Calculated properties

DFT-r2SCAN gives MnRh4AgGa2 (space group P4/mmm) a volume of 14.1 Å³ per atom.

DFT-r2SCAN gives SrLa5In4 (space group P4/mmm) a volume of 34.7 Å³ per atom.

r²SCAN+U gives Ba2YCrO6 (space group Fm-3m) a volume of 13.9 Å³ per atom.

DFT-r2SCAN predicts that Ba3Cu2HgO6 (space group P4/mmm) has a volume of 17.2 Å³ per atom.

r²SCAN+rVV10 gives Ag3ReI2Cl6 (space group C2/m) a volume of 25.6 Å³ per atom.

DFT-r2SCAN predicts that La2ScIr4Ga3 (space group P-4m2) has a volume of 19.5 Å³ per atom.

DFT-r2SCAN gives PbSnV2O8 (space group C2/m) a volume of 15.1 Å³ per atom.

DFT-r2SCAN gives CuPdSe4 (space group C2/m) a volume of 19.5 Å³ per atom.

DFT-r2SCAN predicts that Y2C (space group P63/mmc) has a volume of 23.4 Å³ per atom. In the lab, Y2C (R-3m) shows a volume of 22.71 Å³/atom (diffraction).

DFT-r2SCAN predicts that Cu2MgCr4S8 (space group R-3m) has a volume of 16.8 Å³ per atom.

r²SCAN+rVV10 gives NdAuSb2 (space group P4/nmm) a volume of 25.1 Å³ per atom.

r²SCAN+rVV10 gives MnAuSe2 (space group Ibam) a volume of 23.2 Å³ per atom.